Computed values

GaAl₇N₈ [P3m1, trigonal], at 4.5 GPa | GLLB-SC | mean electron effective mass: 0.35 electron masses
MnFePdNi₉ [Amm2, orthorhombic] | DFT (r2SCAN) (remark: doubtful: it includes the strain energy of another functional's geometry) | formation energy: -0.09 eV per atom
Mg₂CrIr₅B₂ [P4/mbm, tetragonal] | DFT (PBE) | lattice constant a: 9.461 Å | lattice constant c: 2.923 Å
Na3SbO4 [P-43n], -2% biaxial strain in the (111) plane | DFT (r2SCAN) | lattice constant a: 6.170 Å | density: 3.607 g/cm³ | mean distance to the nearest neighbour: 2.048 Å | shortest distance from Sb to its first shell of neighbours: 1.891 Å | longest distance from Sb to its first shell of neighbours: 1.892 Å
LaScAl₂O₆ [Imm2, orthorhombic], +1% uniaxial strain along [001] | WC | computed smallest direct gap: 3.615 eV
W₂Mo₂STe₇ [Pm, monoclinic], +1% uniaxial strain along [100] | DFT (PBE) | computed smallest direct gap: 0.738 eV
Sr₂In₂SnPb [P3m1, trigonal] | DFT (r2SCAN) | computed band gap: 0.00 eV
tetragonal strontium titanate [I4/mcm, tetragonal], -1.5% biaxial strain in the (001) plane | DFT (PBEsol) | volume: 11.6 Å³ per atom [experiment: unstrained SrTiO3 (I4/mcm): volume 11.84 Å³/atom (diffraction)]
CdMg₂ZnS₃Se [Cm, monoclinic], -1.2% biaxial strain in the (001) plane | GLLB-SC | mean electron effective mass: 0.24 electron masses
4H-silicon carbide [P6₃mc, hexagonal], +1% uniaxial strain along [0001], other dimensions held | GW (G0W0 from PBE) | computed band gap: 3.05 eV [experiment: unstrained SiC (4H, P63mc): band gap 3.26 eV (300 K)]
tetragonal barium carbide | HSE06@PBE | computed smallest direct gap: 3.359 eV
InAlN₂ [P3m1, trigonal], +3% uniaxial strain along [0001], other dimensions held | hybrid DFT (HSE06) | computed smallest direct gap: 1.486 eV [experiment: Al0.5In0.5N (alloy, wurtzite, P63mc): optical gap 2.56 eV (film, sputtered on sapphire, degenerate n-type 10^20-10^21 cm-3, Burstein-Moss shifted)]
SnSi₅ [I4̄m2, tetragonal] | DFT (r2SCAN) | volume: 22.2 Å³ per atom
Hf₃CN₂ [P6₃22, hexagonal] | DFT (r2SCAN) | volume: 11.8 Å³ per atom
SnGeSi4N8 [Pm], -1% biaxial strain in the (001) plane | GFN1-xTB (tight binding) | hole mass (harmonic mean over directions): 2.485 m_e | energy relative to the unstrained cell: 2.174 meV/atom | mean in-plane stress, positive in tension: -2.999 GPa
Ge2SSe, sheet, +2% biaxial strain in its plane | SevenNet-l3i5 (machine-learned potential) | energy relative to the unstrained cell: 3.757 meV/atom | mean in-plane stress, positive in tension: 0.692 N/m
SbVC₂, freestanding sheet, -1.2% biaxial strain in its plane | PET-MAD-S 1.6 (machine-learned potential) | energy relative to the unstrained cell: 5.305 meV/atom | mean in-plane stress, positive in tension: -3.022 N/m
LaIrP [I41md], -2.25% biaxial strain in the (110) plane | DFT (PBEsol) | lowest optical phonon at the zone centre (negative if imaginary): 76.85 cm⁻¹
NbMnIrNi [Pmm2, orthorhombic], -0.5% uniaxial strain along [100] | MACE-MPA-0 (machine-learned potential) | energy relative to the unstrained cell: 0.225 meV/atom | uniaxial stress, positive in tension: -1.001 GPa
alumina (Al₂O₃) [R3̄, rhombohedral], -1.5% biaxial strain in the (0001) plane | hybrid DFT (HSE06) | computed smallest direct gap: 7.799 eV [experiment: unstrained Al2O3 (alpha (corundum), R-3c): optical gap 8.7 eV (optical absorption)]
HfZrS4 [I-4m2] | SevenNet-0+D3(BJ) (machine-learned potential) | shear modulus (Hill average): 31.39 GPa | Young's modulus (Hill average): 78.87 GPa | elastic constant C11: 201.5 GPa | elastic constant C12: 30.87 GPa | elastic constant C13: 18.82 GPa | elastic constant C33: 49.63 GPa
SnWS₄ [P2/m, monoclinic], at 3 GPa | DFT-LDA | density of states within about 0.2 eV of the Fermi level: 0.297 states/eV per atom
SnSiO4 [P21], +3% uniaxial strain along [010] | DFT (PBE) | computed band gap: 2.57 eV
Ni₇Si₄ [P6̄m2, hexagonal], +1.5% biaxial strain in the (0001) plane | DFT (PBEsol) | computed band gap: 0.00 eV